Simulation summary

Task: estimate the optB88-vdW result for Ga2AlSbAs2 [Cm] (remark: doubtful: the gap is so narrow that the bands may be inverted).
Answer: hole eff. mass (directional harmonic avg.) 0.075 m_e

Q: What does optB88-vdW give for a neutral Si vacancy (site 1 of 2) in GeSi2N4 [P21/m] (28-atom cell) (remark: doubtful)?
A: The net magnetic moment of the simulation cell (spin only) is 4 μB.

Q: What does r²SCAN give for Bi2O2IBr [No. 31]?
A: The cell volume per atom is 24.5 Å^3/atom.

Experiment gives ThSiO4 (I41/amd) a formation enthalpy of -2118 kJ/mol (by oxide melt solution calorimetry).
Q: What does GGA-PBEsol give for thorium silicate [No. 141]?
A: The formation energy is -3.42 eV per atom.